Simulation summary

| formula | symmetry | case | functional | cell volume per atom [Å^3/atom] | expt. |
|---|---|---|---|---|---|
| InN2Y | P4/mmm | +1% biaxial strain in the (001) plane | PET-OMat-S (machine-learned potential) | 14 | - |
| Mg3ZnO4 | Pm-3m | - | MACE-MPA-0 (machine-learned potential) | 10 | - |
| Cu7Mo3Ti3 | R3m | - | r2SCAN | 13 | - |
| MoO12W3 | Pmm2 | +1.5% uniaxial strain along [010] | r2SCAN | 14 | - |
| Al2As3Ga4P3 | P-4m2 | - | SevenNet-0 (machine-learned potential) | 22 | - |
| Ge2Si7Sn | R3m | - | PET-MAD-S 1.6 (machine-learned potential) | 22 | - |
| N8Si5Zr | Pm | +3% biaxial strain in the (010) plane | GFN1-xTB (tight binding) | 13 | - |
| hexagonal molybdenum phosphide | - | +1% biaxial strain in the (10-10) plane | SevenNet-l3i5 (machine-learned potential) | 15 | unstrained MoP (P-6m2): volume = 14.35 Å³/atom (diffraction) |